hexagonal LiCuS (P6₃/mmc, hexagonal), +1% equibiaxial strain in (0001) | PBE+D3 | volume 14.5 Å³ per atom
chromite (FeCr₂O₄), -2% equibiaxial strain in (001) | GGA-PBEsol | density 5.351 g/cm³ | mean distance to the nearest neighbour 1.942 Å | shortest distance from Fe to its first shell of neighbours 1.934 Å | longest distance from Fe to its first shell of neighbours 1.934 Å | strain normal to the (001) plane 2.302 %; vs experimental value: unstrained FeCr2O4 (spinel, Fd-3m): density = 4.97 g/cm³
orthorhombic B₅N₂P₃ (Imm2, orthorhombic), +2% equibiaxial strain in (010) | HSE06@PBE | theoretical smallest direct gap 1.654 eV
Pd, -3% equibiaxial strain in (001) | PW91 | volume 15.1 Å³ per atom; vs experimental value: unstrained Pd (Fm-3m): volume = 14.75 Å³/atom (diffraction)
cubic RuNi₂Cd (Fm3̄m, cubic) | RPBE | volume 14.4 Å³ per atom
rock-salt SnSe, -0.8% equibiaxial strain in (001) | GGA-PBEsol | volume 25.8 Å³ per atom; vs experimental value: unstrained SnSe (Fm-3m): volume = 27.27 Å³/atom (diffraction)
orthorhombic Ta₂WTiSi₄ (Pmm2, orthorhombic) | LDA | density of states within about 0.2 eV of the Fermi level 0.446 states/eV per atom
trigonal SiSbBr (P3m1, trigonal), constrained to the SiSbI lattice | LDA (remark: doubtful) | density of states within about 0.2 eV of the Fermi level 0.297 states/eV per atom
monoclinic MgZnW₂O₈ (P2, monoclinic) | MACE-MPA-0 (machine-learned potential) (remark: without LO-TO splitting) | highest zone-center phonon 849 cm⁻¹
rhombohedral Cu₃NbSe₃S (R3m, rhombohedral), ε_biax = +2% in the (112̄0) plane, all other strains zero | r²SCAN | mean distance to the nearest neighbour 2.371 Å | shortest distance from Cu to its first shell of neighbours 2.333 Å | longest distance from Cu to its first shell of neighbours 2.503 Å
cubic Rb₂SiF₆ (Fm3̄m, cubic) | GGA-PBEsol | lattice constant a 8.405 Å | density 3.501 g/cm³ | mean distance to the nearest neighbour 1.991 Å | shortest distance from Rb to its first shell of neighbours 2.998 Å | longest distance from Rb to its first shell of neighbours 2.998 Å; vs experimental value: a = 8.446 Å (293 K, powder X-ray diffraction), density = 3.332 g/cm³ (293 K)
Nb2AlC MAX phase (P63/mmc) | BLYP | density of states within about 0.2 eV of the Fermi level 0.444 states/eV per atom
GeTiO4 (P-4m2) | GGA-PBEsol (remark: doubtful) | hole mass (harmonic mean over directions) 1.717 m_e
monoclinic Li₄AgAlSn₂ (C2/m, monoclinic) | PET-OMAD-S (machine-learned potential) | bulk modulus 35 GPa
HgCl (I4/mmm) | r²SCAN+D3(BJ) | lattice constant c 11.04 Å | density 7.192 g/cm³ | mean distance to the nearest neighbour 2.458 Å | shortest distance from Hg to another atom 2.458 Å; vs experimental value: a = 4.478, c = 10.91 Å (calomel, tetragonal), density = 7.15 g/cm³ (298 K)
SnSi7C4Ge4 (P3m1) | rev-vdW-DF2 | lattice constant a 3.060 Å | lattice constant c 30.77 Å | density 4.353 g/cm³ | mean distance to the nearest neighbour 2.183 Å